When Ca3MoO6 in P2_1/c, #14 is calculated with r2SCAN, the electron self-trapping energy is 0.41 eV and the electron polaron level depth (E_CBM − ε_pol) is 1.30 eV.
We ran r2SCAN+rVV10 on Cs2AsCl5 in I4mm, #107 and found that its formation energy from the elements is -1.7 eV atom⁻¹.
When rhombohedral PdAl(41-50) surface is calculated with r2SCAN+rVV10, the γ_surf is 1.9 J m⁻².
When CaAl2O4 in P2_1, #4 is calculated with a hybrid's calculation of manganese's light (HSE06 ΔSCF on r2SCAN+U's structure, scaled to measurement), the Mn²⁺ photoluminescence (PL) energy is 2.321 eV.
We ran r2SCAN on Ta11GaSi24 in C2, #5 and found that its ρ is 8.73 g cm⁻³, its atomization energy per atom is 5.96 eV atom⁻¹ and its density of states at the Fermi level is 0.288 per eV per atom.
We ran r2SCAN on Sr6La2Bi3Sb3 in C2, #5 and found that its ρ is 5.92 g cm⁻³, its E_hull (compound itself excluded from the hull) is 2 meV atom⁻¹ and its atomization energy per atom is 3.64 eV atom⁻¹.
When Co6Si2B(11-21) surface in P-62m, #189 is calculated with RPBE, the DFT-RPBE adsorption energy E_ads of O is -0.663 eV.
When La4PdCu3 in Pmm2, #25 is calculated with PBEsol, the formation energy from the elements is -0.3 eV atom⁻¹.
When Hf7Ir(P2O7)8 in P1, #1 is calculated with r2SCAN, the ρ is 4.14 g cm⁻³, the E_hull (compound itself excluded from the hull) is 8 meV atom⁻¹ and the atomization energy per atom is 6.06 eV atom⁻¹.
When ordered MgSnAs0.5P1.5 in C2, #5 is calculated with HSE06, the calculated bandgap is 1.9 eV.
We ran a fit to the RPA's screening (on r2SCAN's bands) on delafossite CuRhO2 and found that its screening wavenumber is 1.41 Å⁻¹.
We ran a calculation of Ce³⁺'s light (PBEsol ΔSCF and a learned potential's force constants) on perovskite LaLuO3 and found that its spectral width of each of the two Ce³⁺ luminescence bands at T = 300 K is 268 meV.
We ran r2SCAN on CdZn3Se4 in P-43m and found that its bulk elastic modulus is 61 GPa.
When the (210) surface of ZrIrSi in Pnma is calculated with the study of adsorption in HSE06+D4 (starting from r2SCAN's structures), the ΔE_H* (HSE06+D4) is -0.889 eV.
When ε-FeSi-type NiSi is calculated with r2SCAN, the G is 45 GPa and the Young's modulus (Y) is 125 GPa. Experiment gives NiSi (Pnma) a Young's modulus of 132 GPa (average for polycrystalline thin film).
When CaReB4 in Pbam, #55 is calculated with r2SCAN, the ρ is 7.24 g cm⁻³, the E_hull (compound itself excluded from the hull) is -18 meV atom⁻¹ and the atomization energy per atom is 6.18 eV atom⁻¹.
We ran r2SCAN on famatinite (Cu3SbS4) and found that its G is 30 GPa and its Young's modulus (Y) is 80 GPa.
When Ir4Si5 in P21/m is calculated with r2SCAN+rVV10, the mean atomic volume is 14 Å3/atom.
When LaRu3B2(20-21) surface in P6/mmm, #191 is calculated with r2SCAN, the vacuum work function is 3.4 eV.
We ran LDA on Y4ZrN5 in I4/m, #87 and found that its mean atomic volume is 13 Å3/atom.
We ran r2SCAN on Sr2La2O5 in Cmce, #64 and found that its ρ is 6.17 g cm⁻³, its E_hull (compound itself excluded from the hull) is 60 meV atom⁻¹ and its atomization energy per atom is 6.16 eV atom⁻¹.
We ran r2SCAN0 on Sr23Ca8InO32 in P4/mmm, #123 and found that its mean atomic volume is 16 Å3/atom.
When LaMoO5(010) surface in P2_1/c, #14 is calculated with r2SCAN, the γ_surf is 0.4 J m⁻².
We ran HSE06 on CaTm2O4 in Cmcm, #63 (remark: 4f levels left out) and found that its calculated min. direct gap is 5.01 eV and its calculated band gap in the presence of spin-orbit coupling is 4.84 eV.